## double perovskite Ba₂MgWO₆
r2SCAN results
density: 7.21 g/cm³
energy above competing phases: -54 meV/atom
cohesive energy: 6.08 eV/atom

## CrOCl (Pmmn), transition: Curie
r2SCAN+U+rVV10 fit to orders, Monte Carlo results
Curie temperature by the fit to orders: 55 K

## CH₃–Si₂–Br slab with +2% strain and electron doping of 2.0×10¹³ cm⁻²
r2SCAN results
Stark shift of the gap: -40 meV
gate voltage: 3.37 V
capacitance-equivalent thickness: 1.63 nm

## BAs, doped with 10^18.72 cm⁻³ Be, grown at 900 °C with anion share 0.33
HSE (25% exact exchange, 33% in cubic BN) defect energies in mass action results
log10 of the holes per cm³: 18.72
supersaturation: -0.152 eV

## KLuS₂ (R-3m), P on the S site
r2SCAN+rVV10, against HSE06's band edges results
defect's acceptor level, above the valence-band top: 1.36 eV
defect's deepest level, from the nearer band edge: 1.36 eV

## MgGa2Se4 (I-4)
HSE06+D3 results
computed least direct gap: 3.06 eV
density: 4.70 g/cm³
energy above competing phases: 9 meV/atom
expt.: band gap = 2.96 eV (defect chalcopyrite-like, tetragonal, powder, 300 K, UV-Vis-NIR diffuse reflectance)

## NaAgSc₂O₄ (R-3m)
a learned potential, harmonic, on a structure that the potential relaxed and DFT didn't results
lowest optical phonon at Γ (negative if imaginary) by a learned potential: -10 cm⁻¹
highest phonon at Γ without the LO shift by a learned potential: 641 cm⁻¹
lowest phonon among the waves that double the cell (negative if imaginary) by a learned potential: -20 cm⁻¹
most imaginary phonon (negative, or 0 if there is none) by a learned potential: -20 cm⁻¹
top of the phonon spectrum by a learned potential: 685 cm⁻¹

## Ir₂TiSn (Fm-3m)
r2SCAN results
largest atomic moment: 0.70 μB
magnetisation: 0.36 T
size of the spin polarisation at Fermi level: 87 %
lead of parallel spins over the best other order: 35.3 meV per magnetic atom

## GaAl₄Ge₃Te₄ (Pmn2₁)
r2SCAN+rVV10 results
density: 4.49 g/cm³
cohesive energy: 3.64 eV/atom
states at Fermi level: 0.14 per eV per atom

## Tl₂Re₃Se₆ (C2/c)
r2SCANh results
computed band gap: 1.70 eV

## Pt overlayer on Ni/Ru(0001) held at 200 °C
RPBE harmonic vibrations results
M-CO stretch of atop CO: 433 cm⁻¹
C-O stretch of atop CO: 2062 cm⁻¹

## AlPO₄ with ATO topology at 320 K and 2.5 bar
PBE-D3(BJ) results
energy above the quartz form: 8.06 kJ/mol per T